DFT results

formula	space group	system	theory	remark	cell volume per atom [Å³/atom]	experiment
SrSiAs$_2$	No. 122	-	DFT (LDA)	-	24.1	-
Hg7S3SeTe3	R3m	-	DFT (r2SCAN)	-	30.4	-
Sn$_3$NO$_4$F$_3$	No. 146	under 2.5 GPa pressure	vdW-DF3-opt2	-	15.5	-
HgMg2S2Te	P3m1	-	DFT (PBEsol)	-	26.5	-
ordered In$_{2.5}$Ga$_{0.5}$Te$_2$	No. 12	-	DFT (PBEsol)	-	28.7	-
BaS2	I4/mcm	-	rMS-RPBEl	-	28.8	BaS2 (C2/c): volume 29.04 Å³/atom (diffraction)
TaW$_3$Mo$_4$	No. 47	-	HISS	-	15.7	-
Zr$_2$WN$_3$	No. 71	-	DFT (r2SCAN)	-	11.3	-
D019 WCo$_3$	-	-	DFT (r2SCAN)	-	11.4	volume 11.69 Å³/atom (diffraction)
CuAgHgI$_4$	No. 82	-	rVV10	-	35.5	-
Sr$_3$La$_4$O$_9$	No. 155	-	DFT (r2SCAN)	-	18.6	-
Zn4SeTe3	I-42m	-	hybrid DFT (HSE06)	-	27.4	-
Pd$_9$In$_2$Sn	No. 164	-	DFT (r2SCAN)	-	16.0	-
Cd$_2$HgTe$_3$	No. 36	-	N12	-	34.9	-
Heusler MnRh2Ge	Fm-3m	-	SevenNet-0 (machine-learned potential)	-	14.1	-
ordered Ti$_{0.5}$Zr$_{0.5}$S$_2$	No. 8	-	rVV10	-	21.7	-
ScPd$_2$Zn$_3$	No. 191	-	TM	-	15.8	-
TiSi4C5	I-4	+1.2% biaxial strain in the (001) plane	GFN1-xTB (tight binding)	-	11.5	-
AuMg$_2$GaO$_4$	No. 121	-	MACE-MPA-0 (machine-learned potential)	-	13.3	-
Cd$_2$Hg$_2$ZnSe$_5$	No. 8	+0.75% (001) biaxial strain	Stillinger-Weber (force field)	-	27.0	-
Ca2YS3	P-3m1	-	AM05	-	21.7	-
VRhSb	No. 216	under 5 GPa pressure	SCAN	-	17.6	-
KCuCl2	R-3m	+2% biaxial strain in the (0001) plane	DFT (LDA)	-	32.7	-
KBaTi2O6	Pmm2	-	DFT (LDA)	doubtful	12.0	-
SnGeO4	I-4m2	-1% biaxial strain in the (001) plane	PET-OMAD-S (machine-learned potential)	-	12.0	-
Al$_6$P$_2$As$_3$Sb	No. 25	-	DFT (PBEsol)	-	22.9	-
ZrSHCl	No. 160	under uniaxial strain of +2.4% in the [1$\bar{1}$00] direction	PET-OMat-S+D3(BJ) (machine-learned potential)	-	16.8	-
Sn$_3$Ge$_2$C	No. 119	-	PET-OMAD-S (machine-learned potential)	-	23.8	-
SrMgZnGa$_2$	No. 119	+0.75% (110) biaxial strain	r2SCAN+SOC	-	22.1	-
Mo$_2$AlC MAX phase	No. 194	-	DFT (r2SCAN)	-	13.2	-
RuW$_2$AlN$_4$	No. 156	-	hybrid DFT (HSE06)	-	11.2	-
ScHfZnSn	No. 99	-	DFT (PBEsol)	-	19.5	-